Simulation summary

## sursassite Mn2Al3Si3O14H3
r2SCAN0 results
elastic constant C33: 298 GPa
elastic constant C44: 72.6 GPa
elastic constant C66: 97.9 GPa

## hexagonal vanadium diboride
SCAN results
elastic constant C33: 519 GPa
elastic constant C44: 231 GPa
elastic constant C66: 304 GPa

## B1 sodium bromide
revPBE results
elastic constant C33: 29.9 GPa
elastic constant C44: 9.3 GPa
elastic constant C66: 9.3 GPa
lab value: C44 = 9.7 GPa (rock-salt, single crystal, 293 K)

## eskolaite (chromium(III) oxide)
r²SCAN results
elastic constant C33: 358 GPa
elastic constant C44: 157 GPa
elastic constant C66: 107 GPa
lab value: C33 = 362 GPa (eskolaite, 298 K), C44 = 159 GPa (single crystal)

## orthorhombic perovskite lanthanum gallate
vdW-DF2 results
elastic constant C33: 247 GPa
elastic constant C44: 79.6 GPa
elastic constant C66: 90.2 GPa

## galena (PbS) in Fm-3m
revPBE results
elastic constant C33: 113 GPa
elastic constant C44: 20.1 GPa
elastic constant C66: 20.1 GPa
lab value: C44 = 24.8 GPa (300 K)

## beta-magnesium silicide
HSE06 results
elastic constant C33: 126 GPa
elastic constant C44: 48.9 GPa
elastic constant C66: 48.9 GPa
lab value: C44 = 46.4 GPa (300 K)

## C14 Cr2Ti in P63/mmc
OFR2 results
elastic constant C33: 317 GPa
elastic constant C44: 62.5 GPa
elastic constant C66: 95.0 GPa

## InNbO4 in P2/c
RPBE results
elastic constant C33: 252 GPa
elastic constant C44: 59.2 GPa
elastic constant C66: 31.5 GPa

## Cs2W3O12Te in P63
AM05 results
elastic constant C33: 36.7 GPa
elastic constant C44: 12.2 GPa
elastic constant C66: 45.8 GPa

## GdB6 in Pm-3m
PBE+D3 results
elastic constant C33: 484 GPa
elastic constant C44: 53.7 GPa
elastic constant C66: 53.7 GPa
lab value: C44 = 42 GPa (single crystal, 200 K, ultrasonic)

## orthorhombic zinc monoantimonide
vdW-DF2 results
elastic constant C33: 37.7 GPa
elastic constant C44: 19.1 GPa
elastic constant C66: 19.1 GPa